Formula  Space group  System  Method  Remark  Calculated band-gap energy [eV]  experiment
Mg2SnSiN4  I-42m  +1% uniaxial strain along [001]  DFT-HSE06  -  2.71  -
Pt3Ni4Cu  I4/mmm  -  AM05+SOC  -  0.00  -
MoY2Ba3O9  P-3m1, no. 164  -  B1WC  -  3.25  -
AgAlGeO4  I-4  -2.4% biaxial strain in the (001) plane  DD-PBE0  -  3.10  -
Ca5P8  C2/m, no. 12  biaxial ε_∥ = -1%, (001) plane  DFT-HSE06  -  1.87  -
SrCaS2O8  R-3  +0.8% uniaxial strain along [0001]  DFT-HSE06  -  8.04  -
Ga3AlIn2Se6  P1, no. 1  P1-ordered  GW (G₀W₀@PBEsol)  -  1.59  -
Al6BAs7  R3m  -  DFT-HSE06  -  1.14  -
Li5HF4  R-3m  -  DFT-HSE06  -  6.51  -
Ni3CuV4  Fmm2, no. 42  -  DFT-PBEsol  -  0.00  -
Ag3RhSr4  R-3m, no. 166  -  DFT-r2SCAN  -  0.00  -
Al4Pt3IrSr2  P-4m2, no. 115  -  vdW-DF-C09  -  0.00  -
dipotassium hexafluororhenate  P-3m1, no. 164  -  PBEsol+SOC  -  1.26  -
Sc5Ge3  P63/mcm  +3% biaxial strain in the (0001) plane, other dimensions held  DFT-r2SCAN  -  0.00  -
Rh6CrLu  P4/mmm, no. 123  -  DFT-HSE06  -  0.00  -
AgBa2SbO6  I4/m, no. 87  -2.4% uniaxial strain parallel to [001]  DFT-PBEsol  -  0.77  -
Pt3CrSe8  C2/m, no. 12  -  PBEsol+SOC  -  0.00  -
ordered SnSe0.8Te0.2  I4/mmm, no. 139  in the unit cell of Pb5Se4Te  DFT-HSE06  doubtful: the gap is so narrow that the bands may be crossed or inverted  0.03  unstrained SnSe0.8Te0.2 (alloy, Pnma): optical gap = 0.6 eV (298 K, Te content approximately 20%, near solubility limit)
ordered ZrS0.5Se1.25Te0.25  P3m1, no. 156  biaxial ε_∥ = +0.75%, (0001) plane  sX-LDA  -  0.00  -
Ag4Au3  Immm, no. 71  +2.25% uniaxial strain parallel to [100]  TM  -  0.00  -
CTe2  Pbcn  -  evGW@r2SCAN  -  2.72  -
HfTe5  Cmcm  on the lattice of CrTe5  DFT-HSE06  -  0.00  unstrained HfTe5 (Cmcm): band gap = 0.03 eV (single crystal, Arrhenius fit of resistivity)
Mo2AgLuO8  P-3m1, no. 164  at 10 GPa  rev-vdW-DF2  -  2.84  Mo2AgLuO8 (scheelite-type, I41/a) at ambient pressure: band gap = 3.08 eV
Ga6S2OSe6  Imm2  -  SCAN  -  2.02  -
orthorhombic barium titanium oxide  -  [010]–[100] shear strain: +4.5%  DFT-HSE06  -  3.84  unstrained BaTiO3 (tetragonal, P4mm): band gap = 3.2 eV (approximate)
InHgTeI  P3m1, no. 156  biaxial ε_∥ = -0.8%, (0001) plane  rVV10  -  0.50  -
cadmium orthogermanate  I4/mmm, no. 139  in the unit cell of Pb2GeO4  DFT (LDA)  -  0.00  unstrained Cd2GeO4 (amorphous): optical gap = 3.4 eV
ordered GaAs0.5Sb0.5  Fdd2, no. 43  I-42d-ordered  GLLB-SC  -  0.50  GaAs0.5Sb0.5 (alloy, F-43m): band gap = 0.81 eV
C4H6I2N2Zn  Cmcm, no. 63  at 8 GPa  rVV10  -  2.65  -
zinc orthosilicate-II  -  at 5 GPa  DFT-HSE06  -  4.85  Zn2SiO4 (willemite, R-3) at ambient pressure: band gap = 5.4 eV
tantalum(V) oxide  Cmmm, no. 65  [001]–[100] shear strain: +5.4%  DFT-HSE06  -  3.64  unstrained Ta2O5 (phase not stated): band gap = 4.2 eV (300 K)
WAlO4  C2/m  +2.4% biaxial strain in the (001) plane  DFT-HSE06  -  2.28  -